DFT results

Within HSEsol, Bi2WO6 [Pca21] is found to have a heat of formation of -1.71 eV/atom. Experiment gives it a formation enthalpy of -1441 kJ/mol (oxide-melt solution calorimetry). CsSc2ThAsTe3 [P-3m1, no. 164] was studied in DFT (r2SCAN), where its heat of formation equals -1.45 eV/atom. Within r²SCAN+rVV10, Ag2Te [Fd-3m, no. 227] is found to have a heat of formation of 0.08 eV/atom. In the lab, Ag2Te (orthorhombic) shows a formation enthalpy of -36 kJ/mol (298 K). Within hybrid DFT (HSE06), K3Gd3O5NH [C2/m] is found to have a heat of formation of -2.25 eV/atom. Ta3Nb2O11Cl2 [Amm2, no. 38] was studied in r²SCAN+D4, where its heat of formation equals -2.81 eV/atom. Within r²SCAN+rVV10, Ge7N8 [Cm, no. 8] is found to have a heat of formation of -0.02 eV/atom. Within DFT (r2SCAN), Ti8SnSi15O48 [P1] is found to have a heat of formation of -3.03 eV/atom. Within r²SCAN+rVV10, Si3As4Te12 [I-43d, no. 220] is found to have a heat of formation of 0.07 eV/atom. Sc2Ge2O7 [C2/c, no. 15] was studied in DFT (r2SCAN), where its heat of formation equals -2.76 eV/atom. Within r²SCAN+rVV10, Ra9Hg2Se9 [I4/mmm, no. 139] is found to have a heat of formation of -2.01 eV/atom. VP2O7 [P-1, no. 2] was studied in r²SCAN+U, where its heat of formation equals -2.46 eV/atom. Within r²SCAN+rVV10, Ag3Al5S9 [P1, no. 1] (spin polarisation off) is found to have a heat of formation of -0.94 eV/atom.